Simulation summary

Task: estimate the PBE result for N_O (site 3 of 4) in ZnMg₅O₆ (P2/m) (doped with 8.33% nitrogen).
Answer: M_tot per cell 0.999 Bohr magnetons and maximum local spin moment 0.394 Bohr magnetons

Task: estimate the r²SCAN result for the Ti₂CN (010) surface (Pmmn) (4.2-Å-thick slab).
Answer: electron work function 2.99 eV

Task: estimate the PBEsol result for the (010) surface of Ti2SiGe (C2/m) (3.6 Å film).
Answer: surface energy 1.83 J m⁻²

Task: estimate the AM05 result for the (110) surface of SiSe2 (I-42d) (6.0 Å film).
Answer: computed band gap Eg 1.83 eV
In experiments on bulk SiSe2 (phase not stated), the band gap is 2.4 eV.

Q: What does PBE give for the (11-20) surface of AuCuSn2 (P-3m1) (8.5 Å film)?
A: The electron work function is 4.32 eV.

Task: estimate the SevenNet-0 (machine-learned potential) result for SiGeN₂O (P2₁).
Answer: average volume per atom 13.2 Å^3/atom

Task: estimate the HSE06@PBE result for an isolated sheet of WSeTe (P3̄m1) (1 monolayer) (remark: doubtful).
Answer: EA 3.51 eV

Task: estimate the PW91 result for Ba3SrTaNbO9 (P3m1).
Answer: mixing enthalpy with respect to P3̄m1 Ba₃SrNb₂O₉ and P3̄m1 Ba₃SrTa₂O₉ -0.216 meV atom⁻¹

Task: estimate the PBE+D3(BJ) result for Zr2SSe2Te (P3m1).
Answer: D(E) averaged from about 0.4 eV below to about 0.4 eV above EF 0.469 states/eV per atom

Q: What does PBE give for the GeCSi₆ (010) surface (Cm) (7.4-Å-thick slab)?
A: The valence band maximum below the vacuum level is 4.94 eV.

Task: estimate the MACE-MPA-0 (machine-learned potential) result for the ZrHf (112̄0) surface (P6̄m2) (8.0-Å-thick slab).
Answer: surface energy 1.77 J m⁻²

Q: What does HSE06@PBE give for the InKTe₂ (101) surface (I4/mcm) (11.4-Å-thick slab)?
A: The computed smallest direct gap is 2.110 eV.

Task: estimate the PBEsol result for Va_Si× (6-fold site) in Ge₃Si₃N₈ (Imm2) (28-atom simulation cell, with respect to the elemental phases) (remark: doubtful: it includes the strain energy of another functional's geometry).
Answer: ΔEf 8.54 eV

Q: What does PBEsol give for the TaHf (112̄0) surface (R3̄m) (6.1-Å-thick slab)?
A: The D(E) averaged from about 0.2 eV below to about 0.2 eV above EF is 1.248 states/eV per atom.

Q: What does LDA give for the PtFeSi₄ (112̄0) surface (R3̄m) (3.8-Å-thick slab) (remark: doubtful)?
A: The electron work function is 4.92 eV.

Q: What does HSE06@PBE give for Al₃InAs₄ (Cm)?
A: The computed smallest direct gap is 1.970 eV.

Task: estimate the PBE result for Pt substituting for Pd in PdPb2 (I4/mcm) (1 in 8).
Answer: ΔE_sub 0.15 eV

Task: estimate the PBEsol result for the (001) surface of rock-salt ZrC (Fm-3m) (4.7 Å film) (remark: doubtful).
Answer: electron work function 3.13 eV
Measurements on ZrC (Fm-3m) find a work function of 3.8 eV.

Task: estimate the LDA result for Oᵢ× in beta-Nb₂N (27-atom supercell).
Answer: D(E) averaged from about 0.4 eV below to about 0.4 eV above EF 0.467 states/eV per atom

Task: estimate the LDA result for a sheet of 1T-TiSe2 (P-3m1) (1 layer).
Answer: energy of cleavage 0.32 J m⁻²

Q: What does HSE06@PBE give for Hg substituting for Al in Al2AsPO8 (I-4) (1 in 4)?
A: The computed largest spacing between adjacent energy levels near the Fermi level is 3.713 eV, the computed E_gap (HOMO-LUMO) is 1.353 eV, the M_tot per cell is 1 Bohr magnetons and the maximum local spin moment is 0.177 Bohr magnetons.

Task: estimate the SCAN result for a (001) surface slab of LaSe (~9 Å thick, outermost La replaced by Lu).
Answer: D(E) averaged from about 0.2 eV below to about 0.2 eV above EF 0.396 states/eV per atom

Q: What does PBE give for the Ga₂InAs₃ (010) surface (Imm2) (12.5-Å-thick slab)?
A: The EA is 4.23 eV.

Task: estimate the PBE+D3 result for the (110) surface of MgO (Fm-3m) (11.9 Å film).
Answer: computed smallest direct gap 2.187 eV
Experiment gives bulk MgO (Fm-3m) a band gap of 7.83 eV.

Task: estimate the PBE result for the cubic double perovskite OsCaBa₂O₆ (110) surface (6.0-Å-thick slab).
Answer: magnetic moment per atom 0.20 μB/atom

Task: estimate the r²SCAN result for AlGaO₃ (R32).
Answer: unit cell dimension a 4.876 Å and cell length c 13.21 Å

Q: What does PBE give for W₂MoO₉ (Cmmm)?
A: The computed band gap Eg is 0.17 eV.

Q: What does PBE+D3(BJ) give for an isolated sheet of WSSe (R3m) (5L)?
A: The computed band gap Eg is 0.00 eV.
In the lab, WSSe (R3m) shows an optical gap of 1.77 eV (film, 1 layer, 295 K, micro-photoluminescence peak).

Task: estimate the r²SCAN result for La substituting for Y in YRu2Si2 (I4/mmm) (1 in 5).
Answer: ΔE_sub 0.27 eV

Q: What does PW91 give for the HgZnSSe (112̄0) surface (R3m) (6.1-Å-thick slab)?
A: The valence band maximum below the vacuum level is 5.69 eV.

Q: What does PBE give for the cubic Ti₂C (001) surface (8.6-Å-thick slab)?
A: The electron work function is 3.79 eV.

Q: What does r²SCAN give for C_N (next to 2 Mo and 4 Nb) in MoNbN₂ (Pmm2) (doped with 6.25% carbon)?
A: The D(E) averaged from about 0.4 eV below to about 0.4 eV above EF is 0.354 states/eV per atom.